Relaxed structures from a DFT study of interstitial W in Ga2O3 (R-3c)

They can include metastable forms and reference structures, such as a clean host or a free molecule. Learned potentials proposed many of the starting structures, and made any amorphous part.

A periodic cell (Ga32O48W), relaxed in r2SCAN with forces of up to 0.34 eV/Å left:
81
Lattice="-4.9855 -8.6352 0 -9.971 0 0 -4.9855 -2.8784 -8.9624" pbc="T T T"
Ga -10.005 -8.658 -8.698
Ga -12.499 -4.305 -8.685
Ga -7.508 -4.325 -8.65
Ga -14.973 -8.659 -8.475
O -11.596 -5.848 -7.998
O -9.015 -10.08 -7.864
O -9.207 -7.086 -7.933
O -14.225 -4.445 -7.866
O -9.276 -4.42 -7.893
O -6.734 -2.755 -7.861
O -13.97 -10.095 -7.823
O -16.729 -8.776 -7.833
O -11.723 -8.771 -7.835
O -14.243 -7.059 -7.844
O -6.538 -5.75 -7.807
O -11.717 -2.798 -7.762
Ga -12.523 -7.228 -6.998
Ga -7.516 -7.199 -7.003
Ga -4.998 -2.88 -7.039
Ga -9.949 -2.881 -6.945
Ga -10.122 -5.819 -6.796
Ga -17.418 -10.092 -6.429
Ga -12.436 -10.055 -6.432
Ga -14.979 -5.752 -6.447
O -8.205 -8.53 -5.678
O -13.231 -5.886 -5.709
O -10.717 -10.251 -5.607
O -15.7 -10.129 -5.606
O -13.265 -8.528 -5.625
O -15.896 -7.206 -5.606
O -5.693 -4.181 -5.614
O -13.459 -2.846 -5.603
O -8.419 -2.828 -5.645
O -11.05 -7.466 -5.497
O -8.091 -5.846 -5.514
O -10.721 -3.967 -5.398
Ga -9.869 -8.74 -4.796
Ga -14.932 -8.623 -4.765
Ga -12.551 -4.301 -4.85
Ga -7.399 -4.196 -4.809
W -9.907 -5.764 -4.453
Ga -12.468 -7.27 -4.165
Ga -7.304 -7.193 -4.187
Ga -4.989 -2.867 -4.183
Ga -10.019 -2.759 -4.096
O -9.029 -7.445 -3.486
O -11.975 -5.541 -3.528
O -8.865 -4.214 -3.48
O -14.202 -7.332 -3.363
O -6.443 -8.657 -3.343
O -11.484 -8.642 -3.259
O -6.677 -5.624 -3.315
O -4.079 -4.265 -3.334
O -6.684 -2.979 -3.347
O -11.732 -2.946 -3.27
O -9.187 -1.266 -3.334
O -4.232 -1.326 -3.349
Ga -4.963 -5.761 -2.537
Ga -7.476 -1.461 -2.516
Ga -2.502 -1.393 -2.508
Ga -10.158 -5.802 -2.136
Ga -9.991 -8.649 -1.964
Ga -7.505 -4.359 -1.976
Ga -12.526 -4.264 -2.002
Ga -14.963 -8.639 -1.917
O -13.443 -5.766 -1.157
O -8.288 -2.777 -1.172
O -13.24 -8.772 -1.085
O -8.259 -8.751 -1.142
O -5.76 -7.079 -1.111
O -8.494 -5.74 -1.053
O -5.768 -4.485 -1.131
O -3.275 -2.721 -1.11
O -10.972 -1.428 -1.089
O -6.002 -1.441 -1.117
O -10.749 -7.175 -0.963
O -10.858 -4.434 -1.017
Ga -5.02 -2.898 -0.459
Ga -12.523 -7.201 -0.258
Ga -7.502 -7.204 -0.29
Ga -9.996 -2.874 -0.297

A periodic cell (Ga32O48W, atomic moments summing to 1.9 μB), relaxed in r2SCAN:
81
Lattice="-4.9855 -8.6352 0 -9.971 0 0 -4.9855 -2.8784 -8.9624" pbc="T T T"
Ga -9.974 -8.655 -8.686
Ga -12.481 -4.303 -8.689
Ga -7.457 -4.312 -8.687
Ga -14.961 -8.634 -8.425
O -9.133 -7.083 -7.995
O -11.557 -5.823 -8.002
O -9.235 -4.359 -7.991
O -8.992 -10.086 -7.865
O -14.209 -4.441 -7.862
O -6.714 -2.743 -7.863
O -13.95 -10.078 -7.821
O -16.715 -8.783 -7.817
O -11.666 -8.744 -7.777
O -14.213 -7.039 -7.815
O -6.532 -5.736 -7.785
O -11.71 -2.788 -7.784
Ga -12.474 -7.181 -6.989
Ga -7.491 -7.207 -6.99
Ga -9.952 -2.875 -6.993
Ga -4.985 -2.879 -7.039
Ga -9.991 -5.75 -6.892
Ga -17.438 -10.1 -6.437
Ga -12.445 -10.051 -6.437
Ga -14.982 -5.754 -6.437
O -8.223 -8.535 -5.683
O -13.247 -5.887 -5.679
O -8.442 -2.85 -5.682
O -15.707 -10.165 -5.609
O -10.735 -10.25 -5.605
O -13.256 -8.523 -5.606
O -15.906 -7.219 -5.605
O -5.703 -4.179 -5.606
O -13.473 -2.852 -5.603
O -11.037 -7.35 -5.432
O -8.062 -5.89 -5.441
O -10.812 -4.037 -5.435
Ga -9.902 -8.757 -4.807
Ga -14.957 -8.634 -4.775
Ga -12.597 -4.321 -4.808
Ga -7.411 -4.199 -4.813
W -9.969 -5.759 -4.475
Ga -7.343 -7.196 -4.154
Ga -4.983 -2.882 -4.186
Ga -10.036 -2.759 -4.153
Ga -12.529 -7.316 -4.149
O -9.127 -7.479 -3.524
O -11.88 -5.626 -3.519
O -8.9 -4.168 -3.528
O -6.468 -8.664 -3.358
O -14.237 -7.338 -3.356
O -4.033 -4.297 -3.357
O -6.684 -2.995 -3.356
O -9.205 -1.266 -3.356
O -4.234 -1.35 -3.352
O -11.498 -8.667 -3.28
O -6.693 -5.629 -3.283
O -11.718 -2.981 -3.28
Ga -4.958 -5.763 -2.525
Ga -7.494 -1.467 -2.525
Ga -2.502 -1.417 -2.525
Ga -9.956 -5.764 -2.063
Ga -9.99 -8.644 -1.967
Ga -12.454 -4.306 -1.972
Ga -7.466 -4.335 -1.971
Ga -14.955 -8.637 -1.922
O -8.229 -8.73 -1.178
O -13.411 -5.781 -1.177
O -8.276 -2.772 -1.185
O -13.227 -8.774 -1.099
O -5.732 -7.076 -1.1
O -5.727 -4.479 -1.148
O -3.228 -2.731 -1.145
O -10.949 -1.429 -1.097
O -5.992 -1.441 -1.141
O -10.709 -7.16 -0.972
O -8.384 -5.694 -0.962
O -10.811 -4.43 -0.968
Ga -4.98 -2.885 -0.529
Ga -12.484 -7.203 -0.275
Ga -7.461 -7.214 -0.274
Ga -9.967 -2.861 -0.277

A periodic cell (Ga32O48W, charge +3, atomic moments summing to 1 μB), relaxed in r2SCAN with forces of up to 0.25 eV/Å left:
81
Lattice="-4.9855 -8.6352 0 -9.971 0 0 -4.9855 -2.8784 -8.9624" pbc="T T T"
Ga -14.963 -8.645 -8.595
Ga -9.961 -8.642 -8.595
Ga -12.469 -4.313 -8.603
O -13.946 -10.097 -7.774
O -8.963 -10.062 -7.824
O -16.689 -8.804 -7.821
O -11.72 -8.786 -7.81
O -14.211 -7.044 -7.813
O -9.211 -7.031 -7.773
O -11.456 -5.758 -7.812
O -14.233 -4.466 -7.777
O -11.739 -2.742 -7.822
O -6.641 -5.666 -7.742
O -9.061 -4.371 -7.741
O -6.731 -2.918 -7.746
Ga -7.471 -7.278 -7.03
Ga -12.463 -7.197 -6.973
Ga -10.041 -2.846 -7.025
Ga -4.922 -2.84 -7.023
Ga -7.479 -4.318 -6.539
Ga -17.449 -10.082 -6.411
Ga -14.899 -5.799 -6.354
Ga -12.452 -10.004 -6.347
Ga -10.031 -5.79 -6.347
O -10.681 -10.199 -5.657
O -15.949 -7.236 -5.657
O -15.696 -10.209 -5.596
O -13.222 -8.48 -5.567
O -8.251 -8.502 -5.604
O -10.975 -7.213 -5.566
O -13.194 -5.9 -5.566
O -10.741 -4.161 -5.645
O -13.446 -2.899 -5.592
O -8.264 -5.785 -5.488
O -5.816 -4.264 -5.502
O -8.338 -2.898 -5.495
Ga -14.937 -8.625 -4.755
Ga -10 -8.631 -4.752
Ga -12.455 -4.346 -4.751
Ga -7.492 -7.339 -4.212
Ga -10.063 -2.822 -4.195
Ga -4.875 -2.829 -4.193
Ga -12.469 -7.196 -4.128
W -7.474 -4.33 -3.983
O -6.459 -8.69 -3.383
O -6.598 -5.919 -3.368
O -11.762 -3.027 -3.377
O -6.57 -2.727 -3.402
O -4.209 -1.252 -3.381
O -11.467 -8.605 -3.32
O -14.195 -7.351 -3.321
O -9.208 -7.301 -3.347
O -11.739 -5.627 -3.316
O -9.293 -4.312 -3.325
O -4.038 -4.332 -3.346
O -9.201 -1.331 -3.349
Ga -2.493 -1.446 -2.659
Ga -7.486 -1.362 -2.466
Ga -10.043 -5.809 -2.441
Ga -4.927 -5.795 -2.449
Ga -14.956 -8.641 -1.936
Ga -9.974 -8.638 -1.937
Ga -12.47 -4.328 -1.933
Ga -7.475 -4.315 -1.525
O -8.205 -8.727 -1.166
O -3.306 -2.751 -1.165
O -10.929 -1.495 -1.166
O -13.23 -8.772 -1.084
O -10.721 -7.083 -1.075
O -13.445 -5.753 -1.076
O -5.747 -7.126 -1.024
O -8.516 -5.779 -1.02
O -5.693 -4.496 -1.022
O -10.78 -4.431 -1.015
O -8.223 -2.69 -1.026
O -5.923 -1.423 -1.032
Ga -12.466 -7.203 -0.294
Ga -7.492 -7.195 -0.252
Ga -9.958 -2.88 -0.258
Ga -4.989 -2.896 -0.254
Ga -2.492 -1.443 -0.039

A periodic cell (Ga32O48W, charge +1, net moment 3 μB), relaxed in HSE06 with forces of up to 0.14 eV/Å left:
81
Lattice="-4.9855 -8.6352 0 -9.971 0 0 -4.9855 -2.8784 -8.9624" pbc="T T T"
Ga -9.988 -8.653 -8.681
Ga -12.488 -4.306 -8.681
Ga -7.473 -4.314 -8.68
Ga -14.97 -8.633 -8.345
O -9 -10.086 -7.866
O -9.188 -7.077 -7.908
O -11.53 -5.789 -7.912
O -14.221 -4.445 -7.863
O -9.235 -4.4 -7.906
O -6.729 -2.739 -7.863
O -13.951 -10.072 -7.814
O -16.723 -8.796 -7.81
O -11.684 -8.733 -7.782
O -14.234 -7.033 -7.81
O -6.551 -5.744 -7.786
O -11.713 -2.79 -7.785
Ga -4.998 -2.879 -7.051
Ga -12.505 -7.177 -7.019
Ga -7.496 -7.229 -7.018
Ga -9.951 -2.861 -7.02
Ga -9.986 -5.753 -6.811
Ga -17.461 -10.113 -6.429
Ga -12.443 -10.055 -6.43
Ga -15.002 -5.741 -6.429
O -8.217 -8.53 -5.662
O -13.265 -5.908 -5.662
O -8.469 -2.839 -5.659
O -15.714 -10.212 -5.605
O -10.73 -10.226 -5.615
O -13.235 -8.501 -5.604
O -15.956 -7.204 -5.601
O -5.743 -4.175 -5.615
O -13.476 -2.877 -5.612
O -10.896 -7.184 -5.54
O -8.287 -5.837 -5.544
O -10.765 -4.261 -5.548
Ga -9.912 -8.734 -4.811
Ga -14.968 -8.637 -4.771
Ga -12.597 -4.333 -4.812
Ga -7.441 -4.208 -4.813
W -9.981 -5.759 -4.267
Ga -12.562 -7.286 -4.172
Ga -7.37 -7.228 -4.172
Ga -4.997 -2.879 -4.19
Ga -10.014 -2.759 -4.171
O -9.128 -7.479 -3.477
O -11.901 -5.634 -3.48
O -8.918 -4.157 -3.483
O -6.48 -8.677 -3.362
O -11.488 -8.635 -3.355
O -14.259 -7.331 -3.358
O -6.741 -5.623 -3.352
O -4.057 -4.306 -3.363
O -11.716 -3.015 -3.351
O -6.701 -2.979 -3.36
O -4.234 -1.351 -3.359
O -9.208 -1.263 -3.357
Ga -5.003 -5.761 -2.542
Ga -7.489 -1.434 -2.541
Ga -2.499 -1.445 -2.542
Ga -9.981 -8.665 -1.97
Ga -12.496 -4.31 -1.971
Ga -7.469 -4.306 -1.971
Ga -14.968 -8.637 -1.92
Ga -9.98 -5.763 -1.944
O -13.228 -8.772 -1.114
O -8.244 -8.753 -1.147
O -5.753 -7.067 -1.114
O -13.441 -5.768 -1.144
O -5.746 -4.468 -1.147
O -8.263 -2.762 -1.148
O -3.249 -2.74 -1.146
O -10.965 -1.44 -1.11
O -5.995 -1.439 -1.142
O -10.726 -7.182 -0.985
O -8.381 -5.69 -0.98
O -10.84 -4.412 -0.98
Ga -4.997 -2.883 -0.521
Ga -12.503 -7.209 -0.284
Ga -7.468 -7.217 -0.286
Ga -9.978 -2.852 -0.285

A periodic cell (Ga32O48W, net moment 2 μB), relaxed in HSE06 with forces of up to 0.46 eV/Å left:
81
Lattice="-4.9855 -8.6352 0 -9.971 0 0 -4.9855 -2.8784 -8.9624" pbc="T T T"
Ga -9.972 -8.655 -8.684
Ga -12.48 -4.305 -8.685
Ga -7.46 -4.312 -8.684
Ga -14.959 -8.633 -8.413
O -9.121 -7.094 -8.019
O -11.567 -5.828 -8.026
O -9.233 -4.347 -8.014
O -8.989 -10.09 -7.876
O -14.213 -4.441 -7.874
O -6.711 -2.74 -7.876
O -13.95 -10.071 -7.814
O -16.706 -8.786 -7.812
O -11.659 -8.733 -7.767
O -14.217 -7.043 -7.809
O -6.543 -5.735 -7.773
O -11.704 -2.8 -7.771
Ga -12.474 -7.173 -6.981
Ga -7.497 -7.216 -6.983
Ga -9.943 -2.88 -6.984
Ga -4.985 -2.88 -7.049
Ga -9.986 -5.755 -6.912
Ga -17.429 -10.104 -6.436
Ga -12.448 -10.043 -6.437
Ga -14.99 -5.762 -6.435
O -8.222 -8.549 -5.708
O -13.258 -5.881 -5.703
O -8.431 -2.846 -5.708
O -15.704 -10.161 -5.601
O -10.732 -10.248 -5.615
O -13.262 -8.525 -5.6
O -15.903 -7.225 -5.598
O -5.707 -4.18 -5.615
O -13.473 -2.856 -5.613
O -11.062 -7.364 -5.39
O -8.04 -5.905 -5.403
O -10.812 -4.01 -5.394
Ga -9.895 -8.757 -4.823
Ga -14.956 -8.636 -4.772
Ga -12.601 -4.327 -4.823
Ga -7.415 -4.196 -4.828
W -9.97 -5.759 -4.492
Ga -4.984 -2.881 -4.189
Ga -12.526 -7.321 -4.134
Ga -7.34 -7.19 -4.139
Ga -10.045 -2.76 -4.138
O -9.131 -7.501 -3.567
O -11.897 -5.612 -3.559
O -8.88 -4.159 -3.571
O -4.038 -4.292 -3.363
O -6.679 -2.992 -3.362
O -4.236 -1.355 -3.361
O -11.51 -8.67 -3.252
O -6.468 -8.661 -3.348
O -14.234 -7.337 -3.347
O -6.683 -5.635 -3.258
O -11.718 -2.968 -3.253
O -9.208 -1.269 -3.346
Ga -4.951 -5.755 -2.526
Ga -7.493 -1.475 -2.525
Ga -2.512 -1.412 -2.525
Ga -9.998 -8.637 -1.976
Ga -9.957 -5.761 -2.043
Ga -12.445 -4.301 -1.978
Ga -7.467 -4.343 -1.98
Ga -14.956 -8.637 -1.913
O -8.237 -8.716 -1.19
O -13.398 -5.782 -1.188
O -5.724 -4.474 -1.152
O -8.283 -2.783 -1.195
O -13.23 -8.777 -1.085
O -5.729 -7.075 -1.087
O -3.235 -2.73 -1.149
O -10.952 -1.426 -1.085
O -5.991 -1.445 -1.147
O -10.709 -7.171 -0.946
O -8.374 -5.689 -0.936
O -10.822 -4.422 -0.942
Ga -4.983 -2.884 -0.548
Ga -12.482 -7.205 -0.276
Ga -7.461 -7.212 -0.276
Ga -9.969 -2.861 -0.277

A periodic cell (Ga32O48W, net moment 2 μB), relaxed in DD-RSH-CAM with forces of up to 0.22 eV/Å left:
81
Lattice="-4.9855 -8.6352 0 -9.971 0 0 -4.9855 -2.8784 -8.9624" pbc="T T T"
Ga -9.975 -8.654 -8.685
Ga -12.477 -4.303 -8.685
Ga -7.458 -4.315 -8.685
Ga -14.957 -8.633 -8.418
O -9.125 -7.095 -8.006
O -11.566 -5.823 -8.012
O -9.228 -4.35 -8.001
O -8.985 -10.092 -7.883
O -14.215 -4.444 -7.88
O -6.712 -2.735 -7.882
O -13.949 -10.066 -7.816
O -16.701 -8.791 -7.815
O -11.663 -8.731 -7.765
O -14.222 -7.044 -7.811
O -6.542 -5.74 -7.771
O -11.699 -2.796 -7.769
Ga -12.483 -7.172 -6.978
Ga -7.493 -7.226 -6.979
Ga -9.936 -2.873 -6.981
Ga -4.985 -2.88 -7.049
Ga -9.984 -5.755 -6.923
Ga -17.426 -10.109 -6.443
Ga -12.445 -10.036 -6.443
Ga -14.996 -5.762 -6.442
O -8.221 -8.553 -5.718
O -13.263 -5.881 -5.714
O -8.428 -2.842 -5.719
O -15.703 -10.162 -5.598
O -10.728 -10.246 -5.619
O -13.263 -8.523 -5.596
O -15.903 -7.225 -5.595
O -5.71 -4.176 -5.618
O -13.474 -2.859 -5.617
O -11.058 -7.363 -5.382
O -8.04 -5.902 -5.395
O -10.815 -4.014 -5.386
Ga -9.883 -8.758 -4.827
Ga -14.957 -8.636 -4.763
Ga -12.609 -4.336 -4.827
Ga -7.419 -4.184 -4.831
W -9.97 -5.758 -4.475
Ga -4.985 -2.881 -4.198
Ga -12.521 -7.333 -4.13
Ga -7.331 -7.181 -4.135
Ga -10.058 -2.759 -4.133
O -9.124 -7.505 -3.575
O -11.904 -5.615 -3.567
O -8.881 -4.152 -3.579
O -4.037 -4.291 -3.366
O -6.678 -2.993 -3.365
O -4.237 -1.355 -3.364
O -6.467 -8.657 -3.344
O -14.231 -7.34 -3.343
O -9.213 -1.27 -3.343
O -11.513 -8.675 -3.242
O -6.677 -5.635 -3.248
O -11.721 -2.963 -3.243
Ga -4.945 -5.755 -2.519
Ga -7.496 -1.48 -2.518
Ga -2.515 -1.407 -2.518
Ga -10.005 -8.642 -1.98
Ga -9.958 -5.761 -2.042
Ga -12.447 -4.291 -1.982
Ga -7.458 -4.346 -1.983
Ga -14.956 -8.637 -1.913
O -8.242 -8.72 -1.192
O -13.399 -5.776 -1.191
O -5.719 -4.472 -1.151
O -8.277 -2.786 -1.197
O -13.23 -8.781 -1.079
O -5.726 -7.073 -1.081
O -3.24 -2.726 -1.147
O -5.991 -1.451 -1.146
O -10.955 -1.425 -1.079
O -10.713 -7.165 -0.96
O -8.376 -5.695 -0.95
O -10.816 -4.421 -0.956
Ga -4.984 -2.884 -0.543
Ga -12.483 -7.202 -0.278
Ga -7.464 -7.214 -0.277
Ga -9.966 -2.863 -0.277

A periodic cell (Ga32O48W, charge +1, net moment 3 μB), relaxed in DD-RSH-CAM with forces of up to 0.16 eV/Å left:
81
Lattice="-4.9855 -8.6352 0 -9.971 0 0 -4.9855 -2.8784 -8.9624" pbc="T T T"
Ga -9.987 -8.653 -8.684
Ga -12.489 -4.307 -8.684
Ga -7.474 -4.313 -8.683
Ga -14.97 -8.632 -8.338
O -8.997 -10.087 -7.868
O -9.191 -7.076 -7.902
O -11.528 -5.786 -7.904
O -14.224 -4.446 -7.865
O -9.234 -4.403 -7.899
O -6.729 -2.736 -7.865
O -13.951 -10.068 -7.811
O -16.72 -8.798 -7.807
O -11.687 -8.732 -7.783
O -14.237 -7.034 -7.807
O -6.552 -5.747 -7.786
O -11.71 -2.789 -7.785
Ga -12.508 -7.173 -7.015
Ga -7.498 -7.235 -7.014
Ga -9.946 -2.859 -7.016
Ga -4.998 -2.879 -7.047
Ga -9.986 -5.752 -6.81
Ga -17.459 -10.117 -6.434
Ga -12.441 -10.052 -6.435
Ga -15.006 -5.74 -6.433
O -8.215 -8.536 -5.667
O -13.27 -5.906 -5.667
O -8.464 -2.835 -5.664
O -15.712 -10.213 -5.602
O -10.726 -10.224 -5.615
O -13.235 -8.497 -5.601
O -15.959 -7.206 -5.598
O -5.746 -4.173 -5.615
O -13.476 -2.88 -5.613
O -10.899 -7.183 -5.535
O -8.287 -5.84 -5.539
O -10.762 -4.259 -5.543
Ga -9.908 -8.734 -4.806
Ga -14.968 -8.637 -4.762
Ga -12.599 -4.337 -4.808
Ga -7.443 -4.204 -4.809
W -9.98 -5.76 -4.272
Ga -12.561 -7.287 -4.176
Ga -7.371 -7.226 -4.176
Ga -4.997 -2.879 -4.195
Ga -10.015 -2.759 -4.176
O -9.128 -7.482 -3.488
O -11.903 -5.633 -3.491
O -8.916 -4.156 -3.494
O -6.479 -8.673 -3.361
O -11.491 -8.638 -3.352
O -14.257 -7.333 -3.357
O -4.057 -4.305 -3.365
O -6.701 -2.98 -3.362
O -4.235 -1.351 -3.361
O -9.211 -1.264 -3.357
O -6.738 -5.624 -3.349
O -11.717 -3.012 -3.348
Ga -5 -5.761 -2.538
Ga -7.491 -1.436 -2.537
Ga -2.499 -1.442 -2.538
Ga -9.984 -8.669 -1.975
Ga -12.497 -4.306 -1.976
Ga -7.465 -4.307 -1.977
Ga -14.968 -8.637 -1.924
Ga -9.98 -5.763 -1.935
O -13.228 -8.776 -1.112
O -8.246 -8.754 -1.146
O -5.75 -7.065 -1.112
O -13.44 -5.766 -1.144
O -5.742 -4.467 -1.148
O -8.261 -2.763 -1.148
O -3.252 -2.738 -1.148
O -10.969 -1.439 -1.108
O -5.995 -1.443 -1.144
O -10.728 -7.181 -0.991
O -8.382 -5.693 -0.986
O -10.837 -4.411 -0.985
Ga -4.996 -2.883 -0.52
Ga -12.503 -7.211 -0.281
Ga -7.466 -7.216 -0.282
Ga -9.98 -2.851 -0.281
